Computed values

crystal	space group	case	functional	remark	calculated minimum direct band gap [eV]	lab value
bixbyite In2O3	Ia-3	-	r²SCANh	-	2.50	band gap 2.7 eV (cubic bixbyite, single crystal, photoemission)
rhombohedral S	R-3	-	LAK	-	2.53	-
thallium arsenic selenide	R3m, rhombohedral	-	B3LYP	it relaxed far from the starting structure	2.55	band gap 1.3 eV
rock salt strontium monotelluride	-	-	PBE0	-	3.96	smallest direct gap 3.6 eV (optical spectroscopy)
Na2ZnGe2Se6	I4/mcm, tetragonal	on the r2SCAN+rVV10 structure	DD-r²SCANH with spin-orbit coupling	-	2.80	-
BaPd(IO3)4	P1, triclinic	on the r2SCAN structure	G₀W₀@r²SCAN, plus r²SCAN's shift by spin-orbit coupling	-	4.11	band gap 1.97 eV (UV-vis diffuse reflectance)
zinc hexathiohypodiphosphate	C2/m, monoclinic	on the r2SCAN+rVV10 structure	QSGW with the vertex	-	4.09	-
Bi4GeTe7	P-3m1, trigonal	on the r2SCAN+rVV10 structure	HSE06 hybrid DFT	-	0.95	band gap 0.22 eV (0 K)
spinel Sn3N4	Fd-3m	-	HSE06 hybrid DFT	-	1.79	band gap 1.6 eV (powder, soft X-ray absorption and emission spectroscopy)
CsNbB2O6	Pmn2_1, orthorhombic	on the r2SCAN structure	HSE06 with spin-orbit coupling	-	5.08	-
ferruccite (sodium borofluoride)	Cmcm, orthorhombic	-	DFT (PBE)	-	7.99	-
Na2CdGe2Se6	Cc, monoclinic	on the r2SCAN+rVV10 structure	evGW0	-	3.19	-
neodymium(III) nitride	Fm-3m, cubic	on the r2SCAN structure	B3LYP	4f levels left out	1.15	-
Nb3Br8	R-3m	-	HSE06 hybrid DFT	-	1.28	optical gap 0.37 eV (layer-dimerized low-temperature phase, single crystal, FTIR transmission spectroscopy)
α-dysprosium sesquisulfide	-	on the r2SCAN structure	r²SCAN0	4f levels left out	2.41	band gap 1.77 eV (orthorhombic)
body-centered orthorhombic beryllium dihydride	-	-	HSE06 hybrid DFT	-	6.62	-
orthorhombic palladium disulfide	-	-	r²SCANh	-	1.90	-
NaInSe2	R-3m	-	HSE06 hybrid DFT	-	2.13	-
rock-salt MgS	Fm-3m	-	HSE06 hybrid DFT	-	4.85	-
PbCuAsS3	Pmn2_1, orthorhombic	on the r2SCAN structure	mBJ	-	1.22	band gap 1.33 eV (295 K)
zinc(II) bromide	I4_1/acd, tetragonal	-	rVV10	-	2.62	-
antifluorite dipotassium telluride	-	on the r2SCAN+rVV10 structure	G₀W₀@r²SCAN, plus r²SCAN's shift by spin-orbit coupling	-	3.87	-
Rb5Li6B11O22	C2	on the r2SCAN structure	r²SCANh	-	5.98	-
Nowotny–Juza LiCdP	-	on the r2SCAN structure	mTASK	-	2.07	band gap 1.3 eV (half-Heusler)